Calculated properties

Within PBE+D3(BJ), Sn2S3Se (space group P3m1) (+2% biaxial strain in the (0001) plane, other dimensions held) is found to have a hole conductivity effective mass (directional harmonic mean) of 0.611 m_e, a strain-induced change in total energy of 8.162 meV per atom and a mean in-plane stress (negative in compression) of 2.742 GPa.
Within DFT-PBEsol, sanmartinite (ZnWO₄) (biaxially strained by -0.5% in the (001) plane) (remark: doubtful) is found to have a hole conductivity effective mass (directional harmonic mean) of 1.422 m_e.
Mg₄Se₃S₅ (space group P1) was studied in DFT (r2SCAN) (remark: doubtful), where its hole conductivity effective mass (directional harmonic mean) equals 0.465 m_e.
Sc₃InN₄ (space group R3̄m) (uniaxially strained by -3% along [0001]) was studied in DFT-PBEsol, where its hole conductivity effective mass (directional harmonic mean) equals 0.568 m_e, its strain-induced change in total energy equals 11.73 meV per atom and its longitudinal stress in uniaxial tension (+) or compression (−) equals -10.56 GPa.
Within DFT-PBEsol, GeSiO₃ (space group Amm2) (remark: doubtful) is found to have a hole conductivity effective mass (directional harmonic mean) of 0.811 m_e.
MnCl2 (space group C2/m) (-1% biaxial strain in the (001) plane) was studied in rev-vdW-DF2 (remark: doubtful), where its hole conductivity effective mass (directional harmonic mean) equals 2.026 m_e.
TaNb₂AsO₁₀ (space group Pm) was studied in TPSS, where its hole conductivity effective mass (directional harmonic mean) equals 1.685 m_e.
MgCdZn₂S₄ (space group Pm) ((001) biaxial strain, ε∥ = +3%, ε⊥ = 0) was studied in DFT-PBE, where its hole conductivity effective mass (directional harmonic mean) equals 0.421 m_e, its strain-induced change in total energy equals 15.45 meV per atom and its mean in-plane stress (negative in compression) equals 3.683 GPa.
HfZr₃Se₈ (space group P4̄m2) was studied in DFT (r2SCAN) (remark: doubtful), where its hole conductivity effective mass (directional harmonic mean) equals 0.525 m_e.
Within DFT-PBEsol, YSc₂GaN₄ (space group Cm) is found to have a hole conductivity effective mass (directional harmonic mean) of 0.493 m_e.
LaAlO₃ (space group Imma) (at a pressure of 3 GPa) was studied in DFT-PBE (remark: doubtful), where its hole conductivity effective mass (directional harmonic mean) equals 1.562 m_e.
Within rSCAN, In4P3As (space group Cm) (+0.5% biaxial strain in the (001) plane) is found to have a hole conductivity effective mass (directional harmonic mean) of 0.163 m_e, a strain-induced change in total energy of 0.441 meV per atom and a mean in-plane stress (negative in compression) of 0.590 GPa.
Within DFT-PBEsol, InGa₃Al₂P₂As₄ (space group P1) (uniaxially strained by +1% along [100]) is found to have a hole conductivity effective mass (directional harmonic mean) of 0.161 m_e, a strain-induced change in total energy of 0.758 meV per atom and a longitudinal stress in uniaxial tension (+) or compression (−) of 1.069 GPa.
WMo₃S₃Te₅ (space group Cm) (+2.4% shear, axes [010] and [001]) was studied in r2SCAN+rVV10, where its hole conductivity effective mass (directional harmonic mean) equals 1.901 m_e, its strain-induced change in total energy equals 2.547 meV per atom and its shearing stress (τ) equals 1.486 GPa.
SeS₂ (space group C2) (at a pressure of 2 GPa) was studied in revPBE+D3(BJ) (remark: doubtful), where its hole conductivity effective mass (directional harmonic mean) equals 0.408 m_e.
ZrOS (space group P4̄m2) was studied in BLYP (remark: doubtful), where its hole conductivity effective mass (directional harmonic mean) equals 4.345 m_e.
Within DFT-PBEsol, CsBr (space group Fm-3m) (on the lattice of CsCl) (remark: doubtful) is found to have a hole conductivity effective mass (directional harmonic mean) of 1.289 m_e.
Within DFT-PBEsol, Cd₃HgZnSe₅ (space group Cc) (remark: doubtful: the gap is so narrow that the bands may be inverted) is found to have a hole conductivity effective mass (directional harmonic mean) of 0.081 m_e.
Within DFT (r2SCAN), rock-salt SrS (at a pressure of 1.5 GPa) is found to have a hole conductivity effective mass (directional harmonic mean) of 0.550 m_e and a m.p. of 2922 K. As measured, SrS (cubic, Fm-3m) at ambient pressure has a melting point of 2499 K.
Within MS2, SnWO5 (space group Cc) (at 6 GPa) (remark: doubtful) is found to have a hole conductivity effective mass (directional harmonic mean) of 7.151 m_e.
Within DFT-PBEsol, Li₃BaGaTe₄ (space group P4̄3m) (remark: doubtful) is found to have a hole conductivity effective mass (directional harmonic mean) of 0.904 m_e.
A two-dimensional structure of B₂PN was studied in DFT-PBEsol, where its hole conductivity effective mass (directional harmonic mean) equals 0.305 m_e.
GaAlAsSb (space group R3m) (+3% biaxial strain in the (0001) plane, other dimensions held) was studied in DFT-PBEsol (remark: doubtful: the gap is so narrow that the bands may be inverted), where its hole conductivity effective mass (directional harmonic mean) equals 0.071 m_e.
Within GLLB-SC, rhombohedral MoS₂ is found to have a hole conductivity effective mass (directional harmonic mean) of 0.781 m_e. In the lab, MoS2 (2H, P63/mmc) shows a hole mass of 0.8 m_e (in the basal plane, 20 K, ARPES).
Within PBEsol+D3(BJ), Cu₂O (space group Pn3̄m) is found to have a hole conductivity effective mass (directional harmonic mean) of 0.316 m_e, an elastic constant C11 of 156.0 GPa, an elastic constant C12 of 142.9 GPa and an elastic constant C44 of -0.95 GPa. As measured, it has a hole mass of 0.58 m_e (cuprite), a C11 of 126.1 GPa (cuprite, 293 K), a C12 of 108.6 GPa (cuprite, 293 K) and a C44 of 12.1 GPa (pulse-echo).
Within LAK, Cs₂AgSbI₆ (space group Fm3̄m) is found to have a hole conductivity effective mass (directional harmonic mean) of 0.339 m_e.
HfSiO₄ (space group F4̄3m) ((111) biaxial strain, ε∥ = +2%, ε⊥ = 0) was studied in DFT (LDA) (remark: doubtful), where its hole conductivity effective mass (directional harmonic mean) equals 1.961 m_e.
Within BLYP, Cs2MnSnTe4 (space group Fddd) (+3.6% uniaxial strain along [010]) is found to have a hole conductivity effective mass (directional harmonic mean) of 0.303 m_e, a largest atomic spin magnetic moment of 4.568 μB, a strain-induced change in total energy of 2.025 meV per atom and a longitudinal stress in uniaxial tension (+) or compression (−) of 0.379 GPa.
AsGa₄AlN₆ (space group P3m1) was studied in DFT-PBE (remark: doubtful: the gap is so narrow that the bands may be inverted), where its hole conductivity effective mass (directional harmonic mean) equals 2.739 m_e.
Within SCAN, HfSn₃O₈ (space group P2/m) is found to have a hole conductivity effective mass (directional harmonic mean) of 1.579 m_e.
Within GLLB-SC, Ba₃SnTi₂O₉ (space group P4/mmm) (at a pressure of 15 GPa) (remark: doubtful) is found to have a hole conductivity effective mass (directional harmonic mean) of 1.539 m_e.
LaHfNO2 (space group I212121) was studied in LAK, where its hole conductivity effective mass (directional harmonic mean) equals 1.266 m_e.